Simulation summary

When ZnNbPt<sub>2</sub> (P4/mmm, No. 123) (cell parameters taken from MgNbPt<sub>2</sub>) is calculated with LAK, the electronic DOS in a window of about ±0.2 eV centered on the Fermi energy is 0.400 states/eV per atom.

We ran LDA (VWN) on WMoPt2 (P4/mmm) (remark: doubtful: it includes the strain energy of another functional's geometry) and found that its ΔE relative to Pmm2 is 66.21 meV atom⁻¹.

When NaAuF<sub>4</sub> (I4/mcm, No. 140) is calculated with DD-RSH-CAM, the computed energy gap is 8.40 eV.

When TaV<sub>2</sub>S<sub>5</sub>Se (P3m1, No. 156) is calculated with rVV10 (remark: without LO-TO splitting), the highest phonon wavenumber at q = 0 (without LO–TO splitting) is 384 1/cm.

When TiSi2C3 (Pmm2) is calculated with LAK (remark: doubtful), the hole eff. mass (directional harmonic avg.) is 1.966 m₀.

When BeO (I4/m, No. 87) is calculated with DD-RSH-CAM, the computed energy gap is 10.81 eV. Measurements on BeO (P63mc) find a band gap of 10.6 eV.

We ran GGA-PBEsol on Zn<sub>4</sub>As<sub>2</sub>IBr (I-4, No. 82) (biaxially strained by +1.6% in the (100) plane) and found that its computed minimum direct band gap is 1.079 eV.

We ran r²SCAN on Cu6SnGe (P-6m2) and found that its average volume per atom is 13.2 Å3/atom.

When wurtzite InSb (sheared by +1.5% between the [0001] and [1-100] axes) is calculated with GGA-PBEsol (remark: without LO-TO splitting), the highest phonon wavenumber at q = 0 (without LO–TO splitting) is 175 1/cm. Experimentally, unstrained InSb (F-43m) has a highest zone-centre phonon of 179.5 cm⁻¹ (300 K, THz-TDS and far-FTIR reflectivity).

When Rb<sub>2</sub>MoOBr<sub>5</sub> (I4mm, No. 107) (cell parameters taken from Cs<sub>2</sub>MoOBr<sub>5</sub>) is calculated with mBEEF, the highest spin moment of any atom is 0.924 Bohr magnetons.

When BiIn<sub>2</sub>SbTe<sub>6</sub> (Pm, No. 6) is calculated with SCAN+rVV10, the average volume per atom is 32.4 Å3/atom.

When Nb<sub>2</sub>Ru (I4/mmm, No. 139) is calculated with LDA, the minimum optical phonon frequency ω<sub>min</sub> at the Γ point (imaginary modes negative) is 148.1 1/cm.

We ran GGA-PBEsol on HfZr<sub>3</sub>Pd<sub>2</sub> (P4mm, No. 99) and found that its E<sub>form</sub> is -0.50 eV per atom.

We ran PET-OMAD-S (machine-learned potential) on Ga3Al4P3As4 (R3m) (remark: without LO-TO splitting) and found that its highest phonon wavenumber at q = 0 (without LO–TO splitting) is 433 1/cm.

We ran PET-MAD-S 1.6 (machine-learned potential) on In3Al2P4Sb (R3m) (on the lattice of In3Al2As4Sb) (remark: without LO-TO splitting) and found that its highest phonon wavenumber at q = 0 (without LO–TO splitting) is 412 1/cm.

We ran PET-MAD-S 1.6 (machine-learned potential) on FrScTe<sub>2</sub> (P6<sub>3</sub>/mmc, No. 194) and found that its elastic stiffness constant C<sub>44</sub> is 16.03 GPa, its VRH Poisson's ratio is 0.257, its longitudinal sound speed in the polycrystalline material is 3.005 km s⁻¹, its isotropic aggregate V<sub>S</sub> is 1.718 km s⁻¹ and its elastic Debye temperature θ<sub>D</sub> is 170.9 K.

When TeBr3 (Cm) (at 1 GPa) is calculated with r2SCAN+D3(BJ) (remark: without LO-TO splitting), the highest phonon wavenumber at q = 0 (without LO–TO splitting) is 229 1/cm.

When BaZnGa (P63/mmc) is calculated with vdW-DF3-opt1, the average volume per atom is 27.4 Å3/atom.

We ran MACE-MPA-0 (machine-learned potential) on BeInAlTe<sub>2</sub>Se<sub>2</sub> (C2, No. 5) and found that its E<sub>form</sub> is -0.56 eV per atom.

When TlLaTe2 (R3m) is calculated with PET-MAD-S 1.6 (machine-learned potential), the E<sub>form</sub> is -1.35 eV per atom.

When CdZnTe2 (Pmm2) (+1% biaxial strain in the (001) plane) is calculated with r²SCAN, the energy relative to the unstrained structure is 1.005 meV atom⁻¹ and the mean biaxial stress (tension positive) is 0.500 GPa.

We ran PBEsol+SOC on Co<sub>2</sub>ZnSn (Fm-3m, No. 225) (biaxially strained by +2.4% in the (110) plane) and found that its net magnetization is 0.11 Bohr magnetons per atom.

When Cd<sub>5</sub>Cu (Pmmm, No. 47) (cell parameters taken from Ag<sub>5</sub>Cu) is calculated with LDA, the computed energy gap is 0.00 eV.

When TaAuAl (P4/nmm, No. 129) is calculated with GGA-PBEsol, the E<sub>form</sub> is -0.26 eV per atom.

When Sc4Se4TeS (C2/m) is calculated with mBEEF, the hole eff. mass (directional harmonic avg.) is 0.416 m₀ and the mixing energy relative to Sc<sub>2</sub>Se<sub>2</sub>Te and Sc<sub>2</sub>Se<sub>2</sub>S in the Immm structure is 27.64 meV atom⁻¹.

We ran WC on ZnCl2 (I-42d) (remark: doubtful: it relaxed to a cell whose proportions differ from the given one's by over 8%) and found that its average volume per atom is 22.6 Å3/atom. When ZnCl2 (P21/c) is measured, the volume is 25.10 Å³/atom (diffraction).

When Pt2AgCu5 (P4/mmm) is calculated with GGA-PBEsol, the computed energy gap is 0.00 eV.

When V8Rh (I4/mmm) (+1.2% uniaxial strain along [001]) is calculated with HSEsol, the computed energy gap is 0.00 eV.

We ran optB86b-vdW on Pt<sub>2</sub>CoAl (P4/mmm, No. 123) and found that its electronic DOS in a window of about ±0.2 eV centered on the Fermi energy is 1.093 states/eV per atom, its Fermi-surface average of v<sub>F</sub> is 2.255 10⁵ m/s, its spin polarisation near the Fermi level is -64.06 % and its highest spin moment of any atom is 1.503 Bohr magnetons.

We ran GGA-PBEsol on Zn₃SSeTe (Cm, #8) and found that its isotropic shear modulus μ (Hill approximation) is 28.69 GPa, its Hill Young's modulus E<sub>H</sub> is 74.71 GPa, its VRH Poisson's ratio is 0.302, its longitudinal sound speed in the polycrystalline material is 4.391 km s⁻¹ and its isotropic aggregate V<sub>S</sub> is 2.339 km s⁻¹.

We ran optB88-vdW on Sc<sub>3</sub>Pd<sub>2</sub>Zn (P4/mmm, No. 123) and found that its average volume per atom is 18.1 Å3/atom.

We ran r2SCAN+SOC on CuPbAsO<sub>4</sub> (P-1, No. 2) (biaxially strained by -1.5% in the (001) plane) and found that its computed energy gap is 2.09 eV.